Crystal & Symmetry & Case & measured & Theory & Remark & Result \\
\hline
monoclinic InAlO$_3$ & Cm & - & - & revPBE+D3 & - & conduction-band effective mass 0.25 m0 \\
trigonal Ge$_2$SbInTe$_5$ & P3m1 & - & - & LDA & - & DOS near E$_F$ (about ±0.4 eV) 0.291 states/eV per atom \\
tetragonal YPb$_2$TaO$_6$ & P4/mmm & using the ScPb$_2$TaO$_6$ cell parameters & - & PBEsol & - & calculated lowest direct bandgap 1.270 eV \\
monoclinic Hf$_3$Zr$_4$N$_7$ & C2/m & under biaxial strain of +3% in the (100) plane & - & PET-OMat-S (machine-learned potential) & - & atomic volume 12.4 Å³/atom \\
Gd3PtAg3 & R-3 & - & - & PBE+U & - & atomic volume 23.8 Å³/atom \\
monoclinic ScIn$_3$N$_4$ & Cm & under biaxial strain of +1.6% in the (001) plane & - & PBEsol & doubtful & directionally averaged hole effective mass (harmonic mean) 0.334 m0 \\
CsCl-type YZn & - & - & - & LDA & without LO-TO splitting & top zone-centre optical mode 147 cm⁻¹ \\
AlB3N4 & P-43m & +1.5% uniaxial strain along [111] & - & SevenNet-0 (machine-learned potential) & - & atomic volume 7.1 Å³/atom \\
stannite Cu$_2$ZnSnSe$_4$ & - & under biaxial strain of -0.8% in the (001) plane & unstrained Cu2ZnSnSe4 (I-42m): volume = 22.93 Å³/atom (diffraction) & SevenNet-0 (machine-learned potential) & - & atomic volume 23.8 Å³/atom \\
GeSi13 & R3m & +1.2% biaxial strain in the (0001) plane & - & PBEsol & - & atomic volume 20.6 Å³/atom \\
monoclinic Na$_2$NiTiO$_4$ & P2/m & under biaxial strain of +1.5% in the (100) plane & - & PBEsol+U & - & highest spin magnetic moment among all atomic sites 1.743 μB \\
cubic Pt$_7$Sb & Fm$\bar{3}$m & - & - & PBE & - & DOS near E$_F$ (about ±0.2 eV) 1.133 states/eV per atom \\
rhombohedral LaY & R3m & under biaxial strain of -0.5% in the (0001) plane & - & LDA & - & DOS near E$_F$ (about ±0.2 eV) 1.359 states/eV per atom; elastic strain energy 0.382 meV/atom; half-trace of the in-plane stress tensor (compression negative) -0.425 GPa \\
orthorhombic PtSn$_4$ & Ccce & - & volume = 23.39 Å³/atom (diffraction) & rev-vdW-DF2 & - & atomic volume 24.2 Å³/atom \\
rhombohedral BiAs & R3m & - & - & MACE-MPA-0 (machine-learned potential) & doubtful: it relaxed to a cell whose proportions differ from the given one's by over 8%; without LO-TO splitting & top zone-centre optical mode 158 cm⁻¹ \\
monoclinic MgH$_4$ZnO$_4$ & P2/m & - & - & PBE+D3(BJ) & doubtful & directionally averaged hole effective mass (harmonic mean) 1.323 m0 \\
delta-AuSn & - & - & - & PET-OMat-S (machine-learned potential) & - & wavenumber of the lowest-lying optical phonon at the Brillouin zone centre (negative if imaginary) 43.24 cm⁻¹ \\
HfTi3O8 & Pmmm & -0.8% uniaxial strain along [010] & - & r2SCAN & - & atomic volume 10.9 Å³/atom \\
KNbCl6 & F-43m & - & - & PBE+D3(BJ) & - & Debye characteristic temperature from elastic data 151.3 K \\
trigonal Nb$_2$W$_2$SSe$_7$ & P3m1 & under 4 GPa pressure & - & LDA & - & calculated band-gap energy 0.00 eV \\
orthorhombic ZnSiN$_2$ & Pna2$_1$ & under biaxial strain of +0.8% in the (010) plane & - & PBEsol & - & elastic strain energy 1.620 meV/atom; half-trace of the in-plane stress tensor (compression negative) 3.271 GPa \\
Bi2Te2Se & R-3m & -4.5% biaxial strain in the (0001) plane, other dimensions held & - & PBE+D3(BJ) & - & elastic strain energy 44.61 meV/atom; half-trace of the in-plane stress tensor (compression negative) -5.517 GPa \\
orthorhombic Sr$_2$BiTaO$_6$ & Amm2 & under +3% shear between [001] and [100] & - & PBEsol & - & elastic strain energy 0.344 meV/atom; shearing stress 0.239 GPa \\
Ti4WC5 & R-3m & +1% uniaxial strain along [0001] & - & PBEsol & - & atomic volume 10.0 Å³/atom \\